Task: estimate the rev-vdW-DF2 result for trigonal GeSnS₂Se₂ (No. 156).
Answer: mass density 4.984 g/cm^3, mean nearest-neighbour distance 2.588 Å, unit-cell parameter a 3.655 Å, lattice parameter c 23.81 Å and average of the 6 shortest interatomic distances from the Ge site 2.550 Å

Task: estimate the optB88-vdW result for orthorhombic Ba₃HfTi₂O₉ (No. 38) (remark: doubtful).
Answer: reciprocal of the direction-averaged inverse hole effective mass 1.408 mₑ

Q: What does DFT-LDA give for hexagonal MnB₂ (No. 191)?
A: The electronic DOS in a window of about ±0.4 eV centered on the Fermi energy is 0.337 states/eV per atom and the largest local magnetic moment (spin contribution) is 1.970 μB.
As measured, it has an ordered moment of 2.6 μB (for Mn, 77 K).

Q: What does GGA-PBEsol give for rutile TiO2 (P42/mnm) (remark: without LO-TO splitting)?
A: The highest Γ-point phonon frequency is 797 cm^-1.
In experiments on it, the highest zone-centre phonon is 826 cm⁻¹ (rutile, single crystal, B2g mode).

Task: estimate the WC result for zinc-blende TaC.
Answer: cell volume per atom 13.8 Å3/atom
In experiments on TaC (Fm-3m), the volume is 11.04 Å³/atom (diffraction).

Task: estimate the PBE0@PBE result for tetragonal SnF₂ (biaxially strained by +2% in the (001) plane).
Answer: calculated VBM–CBM gap 4.78 eV

Q: What does PET-MAD-S 1.6 (machine-learned potential) give for Sn4C3Ge (Amm2)?
A: The formation enthalpy is 0.78 eV per atom.

Q: What does r²SCAN give for orthorhombic LaZrNO₂ (No. 51) (pressure: 2.5 GPa)?
A: The CBM effective mass is 0.54 mₑ.

Task: estimate the GGA-PBEsol result for trigonal Pt₃Se₄Te₂ (No. 164) (biaxially strained by +1.5% in the (0001) plane) (remark: doubtful: the k-mesh, or the interpolation on it, may be too coarse).
Answer: electronic DOS in a window of about ±0.2 eV centered on the Fermi energy 0.297 states/eV per atom

Q: What does DFT-LDA give for a freestanding sheet of WMoO₆?
A: The calculated VBM–CBM gap is 0.83 eV.

Task: estimate the GGA-PBEsol result for tetragonal CoPtAl₂ (No. 123).
Answer: electronic DOS in a window of about ±0.2 eV centered on the Fermi energy 0.360 states/eV per atom, average v_F 5.732 10⁵ m/s, spin polarization near E_F 12.11 % and largest local magnetic moment (spin contribution) 0.749 μB

Task: estimate the GGA-PBE result for trigonal IrCuAl₃ (No. 156) (-3.6% biaxial strain in (101̄0), no Poisson relaxation).
Answer: mean nearest-neighbour distance 2.419 Å, min. Cu–1NN distance 2.398 Å and maximum distance from Cu to its first-shell neighbors 2.842 Å